Formula, Space group, System, experimental value, Functional, Remark, Result
ordered Ga0.5Al0.5P, "R3m, no. 160", -, -, DFT (PBE), -, lattice constant a 3.895 Å; lattice constant c 19.08 Å; density 3.154 g/cm³; mean distance to the nearest neighbour 2.383 Å; shortest distance between two atoms 2.382 Å
Sn2CGe, "Cm, no. 8", "Al(Sn) (next to 1 C), sublattice concentration 1/18", -, SevenNet-l3i5 (machine-learned potential), -, substitution energy -0.71 eV
Fe2Ni3 (001), "Immm, no. 71", 6.3 Å thick layer, -, DFT (PBE), -, density of states within about 0.2 eV of the Fermi level 1.125 states/eV per atom; spin polarisation near the Fermi level -74.24 %; largest spin moment on one atom 2.790 μB
KCdSb, "P4/nmm, no. 129", "Ge(Sb), sublattice concentration 1/8", -, PET-OMat-S (machine-learned potential), -, substitution energy 1.06 eV
Sr2MgB2O6 (100), "C2/m, no. 12", 4.0 Å thick layer, -, HSE06@PBE, -, ionization energy 5.39 eV
gallium(III) antimonide (GaSb), -, -, -, DFT (PBEsol), -, volume 28.6 Å³ per atom
BaSr2Ti3O9, P4/mmm, "neutral Ti vacancy (site 1 of 2), 30-atom cell", -, DFT (r2SCAN), doubtful: the cell's symmetry or starting geometry may have kept it from a lower structure, mean outward shift of the defect site's first shell of neighbours 0.072 Å; largest shift of a host atom 0.099 Å
PdNiGe2 (100), "Pmn21, no. 31", 3.5 Å thick layer, -, DFT (r2SCAN), doubtful: it includes the strain energy of another functional's geometry, surface energy 1.13 J/m²
TaNb2CN2 (001), "Immm, no. 71", 14.0 Å thick layer, -, DFT (PBE), doubtful: it includes the strain energy of another functional's geometry, surface energy 1.62 J/m²
PtPd3Si4, Cmc21, -, -, DFT (r2SCAN), -, lattice constant a 7.005 Å; lattice constant b 12.14 Å; lattice constant c 5.592 Å; density 8.755 g/cm³; mean distance to the nearest neighbour 2.434 Å; mean distance from Si to its 8 nearest neighbours 2.587 Å
Li2PdH4, "I4/mmm, no. 139", "V(H)[0], 28-atom cell, μi = μi(pure element)", -, vdW-DF-C09, doubtful: it includes the strain energy of another functional's geometry, formation energy 1.25 eV
Li9PN2, "R-3m, no. 166", -, -, PET-OMAD-S+D3(BJ) (machine-learned potential), doubtful: the cell and its end members may not have kept one structure, energy of mixing from Li3N and Li3P in the P6/mmm structure 62.36 meV/atom
columbium carbide (NbC), "P63/mmc, no. 194", "(0001) facet, 4.4 Å thick layer", -, DFT (PBE), -, density of states within about 0.2 eV of the Fermi level 0.487 states/eV per atom
Sb2SeTe2, "R3m, no. 160", -, "Sb2SeTe2 (R-3m): volume 30.32 Å³/atom (302 K, diffraction)", rev-vdW-DF2, -, volume 30.7 Å³ per atom
ZnCd2Hg3S3Te3, "Cm, no. 8", -, -, PET-OMat-S (machine-learned potential), -, volume 30.4 Å³ per atom
SrPbHfTiO6, "Pmmm, no. 47", -, -, DFT (LDA), doubtful: it includes the strain energy of another functional's geometry, energy of mixing from Sr2HfTiO6 and Pb2HfTiO6 in the P4/mmm structure -0.697 meV/atom
lithium cobalt(II) phosphate (LiCoPO4), "I-4, no. 82", "(100) facet, 11.9 Å thick layer", -, WC, doubtful: it includes the strain energy of another functional's geometry, surface energy 0.78 J/m²
Ni3Fe, -, "thin film exposing the (111) face, around 8 Å in thickness", -, AM05, -, density of states within about 0.2 eV of the Fermi level 0.844 states/eV per atom; largest spin moment on one atom 2.944 μB
WTaS3Se, "Pm, no. 6", -, -, PBE+D3(BJ), -, formation energy -0.95 eV per atom
InGa3Se2S2, P3m1, "Br substituting for Se (site 1 of 2), 12.5% Br", -, DFT (PBEsol), "doubtful: the moment doesn't fit the electron count, so bands are partly filled on this k-mesh", net spin moment of the cell 0.556 μB; largest spin moment on one atom 0.048 μB
Zr6CN5 (010), "Cmmm, no. 65", 20.6 Å thick layer, -, DFT (PBE), -, density of states within about 0.2 eV of the Fermi level 0.278 states/eV per atom
InGaAlAs3, "Pmm2, no. 25", "Ga(In)[0] (site 2 of 2), 24-atom cell, μi = μi(pure element)", -, revPBE, doubtful: it includes the strain energy of another functional's geometry, formation energy -0.56 eV
WP, P-6m2, "(11-20) surface, 9.6 Å film", -, PET-MAD-S 1.6 (machine-learned potential), -, surface energy 2.40 J/m²
ordered Ta0.5Nb0.5C, "P-6m2, no. 187", "V(Nb)[0], 32 atoms per supercell", -, DFT (PBE), "doubtful: the k-mesh, or the interpolation on it, may be too coarse", density of states within about 0.4 eV of the Fermi level 0.342 states/eV per atom
cubic vanadium(IV) carbide, -, "Ti(V), with 12.5% titanium", -, DFT (LDA), -, density of states within about 0.4 eV of the Fermi level 0.487 states/eV per atom
GaS, P63mc, "sheet, 1 layer", -, MACE-MPA-0+D3(BJ) (machine-learned potential), -, cleavage energy 0.33 J/m²
LaScY2O6, Cm, -, -, DFT (PBEsol), -, volume 13.4 Å³ per atom
GaAl5N6, "P31m, no. 157", "O(N) (site 2 of 3), sublattice concentration 1/18", -, DFT (r2SCAN), -, substitution energy -0.25 eV
MoCo2, "Fd-3m, no. 227", -, -, DFT (r2SCAN), -, density of states within about 0.4 eV of the Fermi level 1.029 states/eV per atom; spin polarisation near the Fermi level -29.78 %; largest spin moment on one atom 1.913 μB
KLi4TaO5, "P-1, no. 2", -, -, SevenNet-0 (machine-learned potential), -, bulk modulus 65 GPa
ordered Zr0.5Ti0.5O2, "Pmma, no. 51", "Nb(Ti), with 12.5% niobium", -, DFT (PBEsol), doubtful, net spin moment of the cell 0.103 μB; largest spin moment on one atom 0.018 μB
Ca3NAs (001), "Pnma, no. 62", 6.7 Å thick layer, -, DFT (PBE), -, electron affinity 0.44 eV